| Compound | Symmetry | Case | measured | Method | Remark | Maximum zone-center phonon frequency (no LO-TO splitting) [1/cm] |
|---|---|---|---|---|---|---|
| orthorhombic ZrPtSi2 | #31 | - | - | PET-OMAD-S (machine-learned potential) | without LO-TO splitting | 371 |
| tetragonal GeSc2S4 | #119 | - | - | PET-OMat-S (machine-learned potential) | without LO-TO splitting | 309 |
| Cd2SSe | P3m1 | +0.5% uniaxial strain along [0001] | - | MACE-MPA-0+D3(BJ) (machine-learned potential) | without LO-TO splitting | 254 |
| rock-salt NbC | #225 | - | zone-centre TO phonon = 17 THz (zone-centre optical mode, TO and LO not distinguished) | r²SCAN | without LO-TO splitting | 511 |
| rhombohedral K4ZnBiAs | #160 | ε_biax = -0.5% in the (10-10) plane | - | PET-OMAD-S (machine-learned potential) | without LO-TO splitting | 304 |
| SrCaTa2O6 | Imm2 | - | - | SevenNet-l3i5 (machine-learned potential) | without LO-TO splitting | 680 |
| CsCl-type CoSi | #221 | - | CoSi (P213): highest zone-centre phonon = 420 cm⁻¹ (single crystal, infrared reflectivity) | GGA-PBEsol | without LO-TO splitting | 280 |
| tetragonal SrBaHfTiO6 | #123 | - | - | MACE-MPA-0 (machine-learned potential) | without LO-TO splitting | 771 |